Simulation summary

Compound & Space group & measured & Theory & Remark & Theoretical energy band gap [eV] \\
\hline
AuSeO3 & P-1, triclinic & - & HSE06 & - & 2.62 \\
spinel manganese chromite & - & band gap = 2.5 eV (single crystal, 10 K, optical conductivity onset from reflectivity) & HSE06 & - & 3.81 \\
Sc7TaW12O48 & P1 & - & HSEsol & - & 0.50 \\
CuInGeS4 & I-4, tetragonal & - & DD-r2SCANH with spin-orbit coupling & - & 2.62 \\
CuGaGeTe4 & I-4 & - & HSE06 & - & 0.87 \\
NdHfSbO6 & P312, trigonal & - & DD-r2SCANH & 4f levels left out & 6.43 \\
TiTaSbO6 & P-1, triclinic & - & GW (G0W0@r2SCAN) & - & 4.25 \\
BaSr7Ta32O88 & P312, trigonal & - & HSE06 & - & 5.08 \\
LuAl3C3 & P63/mmc & - & r2SCAN & - & 0.28 \\
Gd7Sc8RuO16 & Pm, monoclinic & - & HSE06 & - & 0.00 \\
LTT La2CoO4 & - & - & HSE06 & - & 2.93 \\
K3NbTe4 & I-43m, cubic & - & r2SCAN+rVV10 & - & 1.17 \\